DFT results

Formula; Symmetry; System; Theory; Remark; Result; measured
ScAlO₃; C2/c, #15; at a pressure of 12 GPa; r2SCAN; -; atomic volume 8.9 Å³/atom; ScAlO3 (Pnma) at ambient pressure: volume = 9.30 Å³/atom (293 K, diffraction)
In4Te2SeS; P3m1; P3m1 order with 12% unlike pairs; PBE+D3; doubtful: it includes the strain energy of another functional's geometry; energy difference ΔE with respect to the P3m1 arrangement having 25% dissimilar-atom pairs 0.220 meV per atom; -
CrVO₄; Pmn2₁, #31; with the lattice vectors of CrNbO₄; AM05; doubtful: the average over energy may be far from the value at the Fermi level itself, and can even change the other way; electron spin polarization in an energy window around E_F 95.82 %; -
Ga₇Te₁₀; R32, #155; -; r2SCAN; -; "unit cell dimension a 14.58 Å; unit-cell edge length c 18.03 Å; density ρ 5.295 g/cm^3; average nearest-neighbor distance 2.606 Å; shortest center-to-vertex distance in the Te coordination polyhedron 2.562 Å; longest center-to-vertex distance in the Te coordination polyhedron 2.686 Å"; a = 14.323, c = 17.855 Å (diffraction)
tetragonal CaTiO3; I4/mcm; +1.2% biaxial strain in the (001) plane; PBEsol; -; atomic volume 11.2 Å³/atom; unstrained CaTiO3 (I4/mcm): volume = 11.76 Å³/atom (298 K, diffraction)
double perovskite La₂MnFeO₆; P2₁/c, #14; -; PBE+U; -; E_f -2.93 eV/atom; -
PbSn2SSe2; P3m1; -; r²SCAN+rVV10; -; atomic volume 26.6 Å³/atom; -
CuAu-ordered InGaSb₂; -; -; PBE; doubtful; "elastic stiffness constant C44 28.76 GPa; VRH Poisson's ratio 0.274; empirically estimated Vickers hardness 3.235 GPa; longitudinal wave velocity of the polycrystalline aggregate 3.586 km s⁻¹; polycrystalline transverse sound velocity 2.001 km s⁻¹; Debye temperature Θ_D from the average sound velocity 206.3 K"; -
GaB5N4P2; Amm2; -; r²SCAN+D3(BJ); -; E_f -0.06 eV/atom; -
DyMnAl₄; Pmma, #51; -; PBE; -; E_f -0.36 eV/atom; -
PdTaNbS₆; -; free-standing 2D crystal; PBEsol; -; DOS within ~0.2 eV of E_F 0.160 states/eV per atom; -
LiBiTeO6; Imma; -; PET-MAD-S 1.6+D3(BJ) (machine-learned potential); -; "G_H 63.00 GPa; Hill-averaged Young's modulus 152.4 GPa; VRH Poisson's ratio 0.210; longitudinal wave velocity of the polycrystalline aggregate 5.717 km s⁻¹; polycrystalline transverse sound velocity 3.465 km s⁻¹; Debye temperature Θ_D from the average sound velocity 457.7 K"; -
YSc₄N₅; Immm, #71; +0.8% isotropic strain within the (001) plane; r2SCAN; -; "longest center-to-vertex distance in the Sc coordination polyhedron 2.337 Å; lattice strain Δd/d_0 of the (001) planes -0.358 %"; -
GeBi₂Te₄; -; free-standing 2D crystal, ε_biax = -0.8% in plane; MACE-MPA-0 (machine-learned potential); without LO-TO splitting; maximum zone-center phonon frequency (no LO-TO splitting) 192 cm^-1; -
Sc3InAlN5; C2/c; -; PET-OMat-S (machine-learned potential); -; "G_H 124.6 GPa; Hill-averaged Young's modulus 308.9 GPa; highest Γ-point phonon frequency of the simulation cell 647.1 cm^-1; energy difference ΔE with respect to the Imm2 ordered configuration -14.54 meV per atom; VRH Poisson's ratio 0.239; longitudinal wave velocity of the polycrystalline aggregate 8.419 km s⁻¹"; -
NbAs; P6̄m2, #187; -; PET-OMAD-S (machine-learned potential); -; elastic stiffness constant C44 150.2 GPa; -
Zr₃Se₄Te₂; -; free-standing 2D crystal; rev-vdW-DF2; -; DOS within ~0.2 eV of E_F 0.198 states/eV per atom; -
rock-salt MgS; Fm-3m; +2.25% biaxial strain in the (111) plane; TASK; -; calculated min. direct gap 6.025 eV; -
MnCoPt₃Pd₃; P4̄m2, #115; uniaxial [001] strain of -2.4%; PBEsol; -; "DOS within ~0.2 eV of E_F 1.338 states/eV per atom; electron spin polarization in an energy window around E_F -35.68 %; largest atomic spin magnetic moment 3.954 Bohr magnetons"; -
HfZrO₄; P4̄m2, #115; uniaxial [001] strain of +2%; WC; -; directional harmonic mean hole mass ⟨1/m_h*⟩⁻¹ 1.293 m₀; -
ZnIn2Te4; I-4; at 1.5 GPa; PBEsol; -; volumetric strain -4.406 %; -
Ti₂MnIr; P4/mmm, #123; -; PBE; -; "G_H 100.5 GPa; Hill-averaged Young's modulus 260.2 GPa; elastic stiffness constant C11 388.7 GPa; elastic stiffness constant C12 116.0 GPa; elastic stiffness constant C13 125.0 GPa; elastic stiffness constant C33 392.6 GPa"; -
CO₂; P4₂/mnm, #136; at a pressure of 4 GPa; PBEsol; -; enthalpy relative to the P41212 phase 1002 meV per atom; -
YSc₂In₂N₅; R3̄m, #166; -; r2SCAN; -; E_f -1.21 eV/atom; -